Task: estimate the HSE result for orthorhombic Sr2Ru4Ge2AsP (Amm2) (+2% biaxial strain in the (100) plane).
Answer: volume 19.3 Å³/atom

Q: What does r²SCAN give for Cu2ZnSnS4 (I-4) (+2% uniaxial strain along [001])?
A: The volume is 19.9 Å³/atom.
Experiment gives unstrained Cu2ZnSnS4 (I-4) a volume of 20.02 Å³/atom (293 K, diffraction).

Task: estimate the HSE result for K2MgPbTe4 (I-42m).
Answer: volume 35.4 Å³/atom

Task: estimate the r2SCAN+D3(BJ) result for rhombohedral yttrium lutetium aluminum sulfide (Y2LuAlS6) (R3).
Answer: volume 22.3 Å³/atom

Q: What does GGA-PBEsol give for Cr3Co4Zn (R-3m)?
A: The volume is 11.1 Å³/atom.

Q: What does LDA give for tetragonal LaAg2Al2 intermetallic (I4/mmm)?
A: The volume is 20.4 Å³/atom.

Q: What does MACE-MPA-0 (machine-learned potential) give for tetragonal lutetium cobalt germanide (LuCo2Ge2) (I4/mmm)?
A: The volume is 15.5 Å³/atom.

Task: estimate the AM05 result for tetragonal hafnium zirconium silicide (HfZrSi) (P4/nmm).
Answer: volume 18.6 Å³/atom

Task: estimate the rVV10 result for rhombohedral barium lead iodide (BaPbI) (R-3m) (+1% uniaxial strain along [11-20]).
Answer: volume 44.2 Å³/atom

Q: What does r²SCAN give for orthorhombic LaCoPt2Al2 intermetallic (Cccm)?
A: The volume is 17.2 Å³/atom.

Q: What does GGA-PBEsol give for monoclinic strontium hafnium tin oxide (Sr2HfSnO6) (C2/m)?
A: The volume is 13.4 Å³/atom.

Q: What does GGA-PBEsol give for cubic LiNbF6 (lithium hexafluoroniobate) (Fm-3m)?
A: The volume is 15.0 Å³/atom.

Q: What does optB88-vdW give for monoclinic RuAsSe (P2_1/c)?
A: The volume is 18.5 Å³/atom.

Task: estimate the r²SCAN result for tetragonal AgAuIn4 intermetallic (P4/mmm).
Answer: volume 23.9 Å³/atom

Task: estimate the HSE result for monoclinic ScPb intermetallic (P2_1/m).
Answer: volume 25.1 Å³/atom

Task: estimate the PET-MAD-S 1.6 (machine-learned potential) result for In3NAs2 (P3m1) (-1% biaxial strain in the (10-10) plane).
Answer: volume 23.5 Å³/atom

Task: estimate the BLYP result for BaLaAu2Zn2 (P-3m1).
Answer: volume 27.4 Å³/atom

Q: What does GGA-PBEsol give for Y3Ag4InO8 (R-3m)?
A: The volume is 15.8 Å³/atom.

Q: What does HSE give for orthorhombic strontium lutetium gold sulfide (SrLuAuS3) (Cmcm)?
A: The volume is 22.4 Å³/atom.

Q: What does r²SCAN give for cubic strontium gold antimonide (SrAuSb) (F-43m)?
A: The volume is 28.8 Å³/atom.
In the lab, SrAuSb (P63/mmc) shows a volume of 27.40 Å³/atom (diffraction).

Task: estimate the PET-OMat-S (machine-learned potential) result for trigonal Ge3Sn3S4Se2 (P3m1).
Answer: volume 24.1 Å³/atom

Q: What does CHGNet 0.3.0 (machine-learned potential) give for hexagonal ZrGa2 intermetallic (P6/mmm) (remark: doubtful: it relaxed to a cell whose proportions differ from the given one's by over 8%)?
A: The volume is 18.1 Å³/atom.
Measurements on ZrGa2 (Cmmm) find a volume of 17.69 Å³/atom (diffraction).

Task: estimate the BEEF-vdW result for rhombohedral SrAl intermetallic (R-3m).
Answer: volume 36.9 Å³/atom

Task: estimate the GGA-PBEsol result for hexagonal magnesium platinum copper germanide (Mg4PtCuGe2) (P-6m2).
Answer: volume 17.5 Å³/atom